{"compound": "trigonal CdMgTe₂", "space_group": "P3m1", "system": "(0001) plane strained biaxially by +1.6%, remaining dimensions unchanged", "method": "GLLB-SC", "theoretical minimum direct energy gap [eV]": 2.258}
{"compound": "alpha-silver antimony sulfide", "space_group": "C2/c", "lab value": "band gap = 1.7 eV (miargyrite)", "method": "DFT-HSE06", "theoretical minimum direct energy gap [eV]": 2.267}
{"compound": "tetragonal SnSi₃", "space_group": "P4̄m2", "system": "under +1.2% shear between [001] and [100]", "method": "DFT-PBEsol", "remark": "doubtful: the gap is so narrow that the bands may be crossed or inverted", "theoretical minimum direct energy gap [eV]": 0.406}
{"compound": "rhombohedral Mg₃ZnO₄", "space_group": "R3̄m", "system": "under uniaxial strain of -0.5% in the [0001] direction", "method": "DFT-PBEsol", "theoretical minimum direct energy gap [eV]": 3.316}
{"compound": "rhombohedral Cd₂SnGeO₆", "space_group": "R3", "system": "biaxially strained by -1% in the (0001) plane", "method": "HSE06@PBE", "theoretical minimum direct energy gap [eV]": 2.174}
{"compound": "monoclinic SnSiGe₂", "space_group": "Cm", "method": "PBE0", "theoretical minimum direct energy gap [eV]": 1.311}
{"compound": "CsRbCd2F6", "space_group": "Fm-3m", "method": "HSE06@PBE", "theoretical minimum direct energy gap [eV]": 5.098}
{"compound": "rhombohedral barium titanate", "lab value": "BaTiO3 (tetragonal, P4mm): smallest direct gap = 3.05 eV (single crystal, 298 K, from k^2 extrapolation, optical absorption edge)", "method": "DFT-HSE06", "theoretical minimum direct energy gap [eV]": 4.153}
{"compound": "orthorhombic Ga₂AlN₃", "space_group": "Immm", "lab value": "Ga2AlN3 (alloy, P63mc): band gap = 4.09 eV (film, photoluminescence peak)", "method": "DFT-PBEsol", "theoretical minimum direct energy gap [eV]": 1.381}
{"compound": "HfSn₃S₈", "system": "two-dimensional crystal, +2% in-plane biaxial strain", "method": "HSE06@PBE", "theoretical minimum direct energy gap [eV]": 1.907}
{"compound": "trigonal HgZnSe₂", "space_group": "P3m1", "system": "biaxially strained by +0.8% in the (101̄0) plane", "method": "DFT-HSE06", "theoretical minimum direct energy gap [eV]": 0.694}
{"compound": "alpha-aluminum sulfide", "system": "(0001) plane strained biaxially by +2%, remaining dimensions unchanged", "lab value": "unstrained Al2S3 (P61): band gap = 4.1 eV", "method": "RPBE+D3", "theoretical minimum direct energy gap [eV]": 3.348}